DFT results

When β-silver bismuth selenide is calculated with PBEsol, the volume is 23.8 Å³ per atom. As measured, AgBiSe2 (R-3m) has a volume of 24.77 Å³/atom (diffraction).
We ran r²SCAN on ordered Cd0.5Zn0.5Se0.75Te0.25 (P3m1, #156) and found that its volume is 27.2 Å³ per atom.
When TiBi (P6_3/mmc, #194) (initial structure: NiAs type) is calculated with OFR2, the ΔH_f is -0.20 eV atom⁻¹.
When V10Os (C2/m, #12) is calculated with PBEsol, the lowest Γ-point phonon frequency excluding acoustic modes (imaginary reported as negative) is 154.7 cm⁻¹.
We ran mBEEF on Sr4RhAg3 (R-3m, #166) and found that its volume is 28.8 Å³ per atom.
When Mg2GaAl3O8 (R3m) (+2.4% biaxial strain in the (10-10) plane) is calculated with r²SCAN, the electron band mass is 0.36 m0.
When Sc3InTe6 (R3m) is calculated with r²SCAN+D3(BJ), the theoretical density is 5.539 g/cc, the average nearest-neighbour interatomic distance is 2.879 Å, the lattice parameter a is 4.156 Å, the c-axis length is 61.04 Å and the mean distance d_avg of the 6 nearest atoms from the Sc site is 2.946 Å.
When La2Zn2Cu (C2/m, #12) is calculated with r²SCAN, the mean radius of the first coordination shell around the zinc site is 3.042 Å.
We ran PET-OMat-S (machine-learned potential) on ZrNbPd12Sb2 (I4/mmm, #139) (+0.8% [100] uniaxial strain) and found that its strain energy per atom is 0.314 meV per atom and its uniaxial normal stress (compression negative) is 0.691 GPa.
We ran PET-OMat-S (machine-learned potential) on Cr3HfCN3 (P4/mmm) and found that its bulk modulus B_0 is 218 GPa.
We ran HISS on NaHSe (P21/m) (+1.5% shear strain between [001] and [010]) and found that its electron band mass is 0.29 m0.
When Au3RuF7 (Imm2) is calculated with HSE06, the magnetic moment per atom is 0.19 Bohr magnetons per atom.
When PtPdNi2SiGe3 (Pm, #6) (-0.8% [001] uniaxial strain) is calculated with SevenNet-l3i5 (machine-learned potential), the volume is 14.8 Å³ per atom.
When Hf2Co3NiSi4 (P-4m2, #115) is calculated with LDA, the elastic stiffness coefficient c33 is 357.8 GPa, the elastic stiffness coefficient c44 is 118.6 GPa, the max. atomic spin moment m_s is 0.000 μ_B, the Poisson's ratio (Voigt–Reuss–Hill average) is 0.283, the longitudinal acoustic velocity (polycrystalline average) is 6.214 km/s and the aggregate shear-wave velocity V_S is 3.416 km/s.
When cadmium ferrite (Imma, #74) is calculated with PBEsol, the lowest Γ-point phonon frequency excluding acoustic modes (imaginary reported as negative) is -62.80 cm⁻¹.
When IrCu4Ag (P3m1, #156) (ε = +3% along [11-20], all other strain components zero) is calculated with HSE06, the calculated electronic band gap is 0.00 eV.
When Ta4W5 (P-3m1, #164) is calculated with HSE06, the lowest Γ-point phonon frequency excluding acoustic modes (imaginary reported as negative) is 110.0 cm⁻¹.
We ran r²SCAN on LaYO2Te (I4mm, #107) and found that its direction-averaged hole mass m_h (harmonic mean) is 0.500 m0.
When NbMoWReSe8 (Pmm2, #25) (under biaxial strain of +1.5% in the (010) plane, other dimensions fixed) is calculated with HSE12, the density of electronic states g(E) within roughly 0.4 eV on either side of the Fermi level is 0.235 states/eV per atom.
When FeCoPdNi (P2/m, #10) (ε_biax = -0.5% in the (001) plane) is calculated with PBEsol, the density of electronic states g(E) within roughly 0.2 eV on either side of the Fermi level is 0.904 states/eV per atom, the average band velocity magnitude at E_F is 3.249 10⁵ m/s, the spin polarization near the Fermi level is -67.05 %, the max. atomic spin moment m_s is 2.789 μ_B, the strain energy per atom is 0.971 meV per atom and the average in-plane normal stress (+ tensile, − compressive) is -2.373 GPa.
When γ-Na2UF6 is calculated with SevenNet-l3i5 (machine-learned potential), the volume is 14.6 Å³ per atom. Measurements on Na2UF6 (P3) find a volume of 13.01 Å³/atom (diffraction).
We ran r²SCAN on Pt8Cu (I4/mmm, #139) (keeping the Rh8Cu lattice) and found that its elastic stiffness coefficient c33 is 525.8 GPa, its elastic stiffness coefficient c44 is 160.4 GPa, its Poisson's ratio (Voigt–Reuss–Hill average) is 0.367, its longitudinal acoustic velocity (polycrystalline average) is 5.148 km/s, its aggregate shear-wave velocity V_S is 2.357 km/s and its Debye temperature Θ_D from the average sound velocity is 331.6 K.
When IrGa4Al (I4/mcm, #140) is calculated with PBEsol, the lowest Γ-point phonon frequency excluding acoustic modes (imaginary reported as negative) is 86.50 cm⁻¹.
We ran MACE-MPA-0 (machine-learned potential) on Mg5Y (P6/mmm, #191) and found that its relative energy E_rel (reference: Cmmm structure) is 61.29 meV per atom.
We ran HSE06 on K2InH5 (P4/mmm) and found that its volume is 18.0 Å³ per atom.
We ran r²SCAN on TaFePt2 (I4/mmm, #139) (ferromagnetic alignment) and found that its magnetic moment per atom is 0.64 Bohr magnetons per atom.
When Ti5Cu6Al (Immm, #71) (ε_biax = +0.8% in the (010) plane) is calculated with PBEsol, the volume is 13.8 Å³ per atom.
We ran PBEsol on Rh3CuAl2 (P3m1) and found that its density of electronic states g(E) within roughly 0.2 eV on either side of the Fermi level is 0.571 states/eV per atom, its VRH shear modulus G is 90.33 GPa, its E_VRH is 234.7 GPa, its elastic stiffness coefficient c11 is 336.7 GPa, its elastic stiffness coefficient c12 is 117.7 GPa and its elastic stiffness coefficient c13 is 114.4 GPa.
When ordered In0.125Ga0.375Al0.5N (P3m1, #156) (at 12 GPa) is calculated with HSE06, the change in cell volume is -5.181 %.
When C18H14O2Se2 (P-1, #2) (under biaxial strain of +1.5% in the (010) plane, other dimensions fixed) is calculated with DD-r²SCANH (remark: doubtful: the k-mesh, or the interpolation on it, may be too coarse), the calculated lowest direct band-gap energy E_dir is 1.689 eV.
We ran MACE-MPA-0 (machine-learned potential) on In5Ga2SbN8 (P3m1, #156) and found that its elastic stiffness coefficient c44 is 5.09 GPa and its Poisson's ratio (Voigt–Reuss–Hill average) is 0.419.
We ran HSE06 on Ta4Co7Ag (R-3m) and found that its density of electronic states g(E) within roughly 0.4 eV on either side of the Fermi level is 0.518 states/eV per atom, its spin polarization near the Fermi level is 13.76 % and its max. atomic spin moment m_s is 2.105 μ_B.